{"compound": "GaAlNAs", "space_group": "P2221", "method": "PBEsol", "ΘD (elastic) [K]": 406.3}
{"compound": "linzhiite (iron disilicide)", "method": "optB88-vdW", "atomic volume [Å^3/atom]": 12.8, "expt.": "volume 12.47 Å³/atom (diffraction)"}
{"compound": "ScCoPdIn", "space_group": "F-43m, No. 216", "method": "PBEsol", "magnetic moment per atom [μB/atom]": 0.21}
{"compound": "MgTiGa2", "space_group": "P4/mmm", "method": "HSE03", "density of electronic states g(E) within roughly 0.2 eV on either side of the Fermi level [states/eV per atom]": 0.303, "mean Fermi speed [10⁵ m/s]": 6.367}
{"compound": "1T-palladium ditelluride", "system": "-0.75% uniaxial strain along [0001]", "method": "TM", "atomic volume [Å^3/atom]": 23.9, "expt.": "unstrained PdTe2 (P-3m1): volume 23.90 Å³/atom (113 K, diffraction)"}
{"compound": "Rh2PdGa", "space_group": "I4/mmm, No. 139", "method": "HSE06", "calculated energy band gap [eV]": 0.00}
{"compound": "TaFeNiAl", "space_group": "F-43m, No. 216", "method": "HSE06", "atomic volume [Å^3/atom]": 13.2}
{"compound": "Zr2Sn2PtS10", "space_group": "P-3m1", "system": "at 1 GPa", "method": "r2SCAN+D3(BJ)", "remark": "without LO-TO splitting", "highest optical phonon frequency at Γ [cm-1]": 372}
{"compound": "NbMoPtAl5", "space_group": "Pmm2, No. 25", "method": "MACE-MPA-0 (machine-learned potential)", "lowest optical phonon frequency at Γ (imaginary shown as negative) [cm-1]": 81.17}
{"compound": "V4CrFe", "space_group": "P4/mmm", "system": "+2% biaxial strain in the (001) plane", "method": "r2SCAN", "atomic volume [Å^3/atom]": 12.6}
{"compound": "LaNiCuGa", "space_group": "R3m, No. 160", "system": "+1.5% uniaxial strain along [1-100]", "method": "r2SCAN", "lowest optical phonon frequency at Γ (imaginary shown as negative) [cm-1]": 80.94}
{"compound": "VNi6Bi", "space_group": "P4/mmm, No. 123", "method": "HSE06", "density of electronic states g(E) within roughly 0.2 eV on either side of the Fermi level [states/eV per atom]": 0.524}
{"compound": "HfIn3", "space_group": "Fmmm, No. 69", "method": "SG4", "density of electronic states g(E) within roughly 0.4 eV on either side of the Fermi level [states/eV per atom]": 0.358}
{"compound": "zinc-blende beryllium sulfide", "system": "-1.5% biaxial strain in the (111) plane, other dimensions held", "method": "r2SCAN", "mean NN distance [Å]": 2.085, "minimum distance from S to its nearest neighbors [Å]": 2.085, "maximum distance from S to its first-shell neighbors [Å]": 2.101}
{"compound": "Li3Cl2At", "space_group": "Imm2", "system": "+2.4% biaxial strain in the (001) plane, other dimensions held", "method": "PBEsol", "remark": "without LO-TO splitting", "highest optical phonon frequency at Γ [cm-1]": 354}
{"compound": "Mg4ZnTe5", "space_group": "R3m", "method": "TASK", "conduction-band effective mass [m₀]": 0.24}
{"compound": "WMnNiAl", "space_group": "F-43m, No. 216", "method": "HSE06", "elastic constant C44 [GPa]": 140.3, "ν (Hill average)": 0.393}
{"compound": "NaBeAs", "space_group": "P63/mmc", "method": "r2SCAN", "density ρ [g cm⁻³]": 3.171, "mean NN distance [Å]": 2.511, "lattice parameter along the a axis [Å]": 3.814, "length of lattice vector c [Å]": 8.888, "average distance from the Na site to its 14 nearest neighbors [Å]": 3.226, "expt.": "density 3.16 g/cm³ (Ni2In type, directly measured density), a = 3.82, c = 8.948 Å (Ni2In type, X-ray diffraction)"}
{"compound": "Mg3YZn4", "space_group": "P4/mmm, No. 123", "method": "r2SCAN", "density of electronic states g(E) within roughly 0.2 eV on either side of the Fermi level [states/eV per atom]": 0.399}
{"compound": "Y3AuZn2", "space_group": "P-3m1, No. 164", "method": "PBEsol", "elastic constant C33 [GPa]": 126.2, "elastic constant C44 [GPa]": 29.71, "ν (Hill average)": 0.313, "polycrystalline longitudinal sound velocity [km s⁻¹]": 4.010, "polycrystalline shear wave velocity [km s⁻¹]": 2.093, "ΘD (elastic) [K]": 248.7}
{"compound": "Ag2AsGaO4", "space_group": "P-3m1, No. 164", "method": "PBEsol", "conduction-band effective mass [m₀]": 0.49}
{"compound": "2H-tungsten ditelluride", "space_group": "P63/mmc, No. 194", "system": "+1.6% biaxial strain in the (0001) plane", "method": "HSE06", "calculated energy band gap [eV]": 1.07, "expt.": "WTe2 (1T'): band gap 0.06 eV (monolayer, film, epitaxial, approximate, spin-orbit gap, STS and ARPES)"}
{"compound": "ZnHgTe2", "space_group": "P3m1", "method": "r2SCAN+SOC", "remark": "doubtful: the gap is so narrow that the bands may be crossed or inverted", "calculated energy band gap [eV]": 0.07}
{"compound": "zinc-blende gallium nitride", "method": "revPBE0", "calculated direct band gap [eV]": 3.749, "expt.": "band gap 3.3 eV (zincblende, 0 K)"}
{"compound": "In4NSbPAs", "space_group": "Cm, No. 8", "system": "+1.5% uniaxial strain along [010], other dimensions held", "method": "PET-OMat-S+D3(BJ) (machine-learned potential)", "lowest optical phonon frequency at Γ (imaginary shown as negative) [cm-1]": 36.83}
{"compound": "lanthanum scandate", "space_group": "P63/mmc, No. 194", "method": "SevenNet-0+D3(BJ) (machine-learned potential)", "atomic volume [Å^3/atom]": 15.1, "expt.": "LaScO3 (Pnma): volume 13.31 Å³/atom (diffraction)"}
{"compound": "VRh2Pd", "space_group": "P4/mmm, No. 123", "method": "HSEsol", "remark": "doubtful: the average over energy may be far from the value at the Fermi level itself, and can even change the other way", "density of electronic states g(E) within roughly 0.2 eV on either side of the Fermi level [states/eV per atom]": 0.678}
{"compound": "Na2YBiTe4", "space_group": "P2/m", "system": "+2% biaxial strain in the (100) plane", "method": "r2SCAN", "lattice parameter along the a axis [Å]": 7.671, "lattice constant b [Å]": 4.544, "length of lattice vector c [Å]": 8.109, "density ρ [g cm⁻³]": 5.332, "mean NN distance [Å]": 3.163, "minimum distance from Na to its nearest neighbors [Å]": 3.270}
{"compound": "Ca2PbI6", "space_group": "C2/m, No. 12", "method": "LDA", "atomic volume [Å^3/atom]": 38.3}
{"compound": "Ag2ZnPbS4", "space_group": "I-4", "system": "-1% biaxial strain in the (001) plane", "method": "HSE06", "calculated energy band gap [eV]": 0.81}
{"compound": "Au2In2TeSe3", "space_group": "C2, No. 5", "method": "SCAN+rVV10", "remark": "doubtful", "directional harmonic mean hole mass ⟨1/mh*⟩⁻¹ [m₀]": 0.765}
{"compound": "Mo2CoB2", "space_group": "Immm, No. 71", "system": "+1% biaxial strain in the (001) plane, other dimensions held", "method": "PBEsol", "lowest optical phonon frequency at Γ (imaginary shown as negative) [cm-1]": 214.6}